{"compound": "wurtzite AlP", "space_group": "P63mc", "method": "DFT (PBEsol)", "calculated band gap [eV]": 1.82, "lab value": "AlP (F-43m): band gap 2.45 eV (300 K, indirect)"}
{"compound": "ordered In0.5Ga0.5Se", "space_group": "P-3m1", "system": "2D sheet, 3 layers thick", "method": "DFT-LDA", "calculated band gap [eV]": 0.75}
{"compound": "PdSb2", "space_group": "Pa-3", "system": "(001)-oriented surface, 6.6 Å thick layer", "method": "DFT (PBE)", "calculated band gap [eV]": 0.00, "lab value": "bulk PdSb2 (Pa-3): band gap 0 eV (a metal, no gap)"}
{"compound": "CrN", "space_group": "P-6m2", "system": "(11-20) surface, 5.4 Å film", "method": "DFT (PBE)", "calculated band gap [eV]": 0.00}
{"compound": "LuYO3", "space_group": "P2/m", "method": "PBE0@PBE", "calculated band gap [eV]": 6.67}
{"compound": "MoTi3S8", "space_group": "Cmmm", "method": "HSE06 hybrid DFT", "calculated band gap [eV]": 0.00}
{"compound": "Al5PAs4", "space_group": "R3m", "system": "(11-20) surface, 8.0 Å film", "method": "HSE03", "calculated band gap [eV]": 1.70}
{"compound": "ZrSSe", "space_group": "P3m1", "system": "2D sheet, 2 layers thick", "method": "rev-vdW-DF2", "calculated band gap [eV]": 0.56, "lab value": "bulk ZrSSe (alloy, P-3m1): band gap 1.32 eV (optical absorption)"}
{"compound": "ThCr2Si2-type BaRu2As2", "system": "(101)-oriented surface, 11.8 Å thick layer", "method": "DFT (PBEsol)", "calculated band gap [eV]": 0.00, "lab value": "bulk BaRu2As2 (I4/mmm): band gap 0 eV (metallic, no gap)"}
{"compound": "In3P2As", "space_group": "P3m1", "system": "(11-20) surface, 6.3 Å film", "method": "r2SCAN meta-GGA", "calculated band gap [eV]": 0.87}
{"compound": "zinc-blende CdTe", "space_group": "F-43m", "method": "B3LYP", "calculated band gap [eV]": 1.71, "lab value": "band gap 1.45 eV (cubic)"}
{"compound": "HfPtSi", "space_group": "Pnma", "system": "(010) surface, 7.8 Å film", "method": "DFT (PBE)", "calculated band gap [eV]": 0.00}
{"compound": "Na2S", "space_group": "Pnma", "system": "(001) surface, 16.6 Å film", "method": "RPBE", "calculated band gap [eV]": 2.00}
{"compound": "ScInAlGaO6", "space_group": "R3", "method": "r2SCAN meta-GGA", "calculated band gap [eV]": 4.10}
{"compound": "TiCoBi", "space_group": "F-43m", "system": "(110)-oriented surface, 6.3 Å thick layer", "method": "LAK", "calculated band gap [eV]": 0.20}
{"compound": "ordered LiTa0.5Nb0.5O3", "space_group": "Amm2", "method": "DFT (PBE)", "calculated band gap [eV]": 3.42}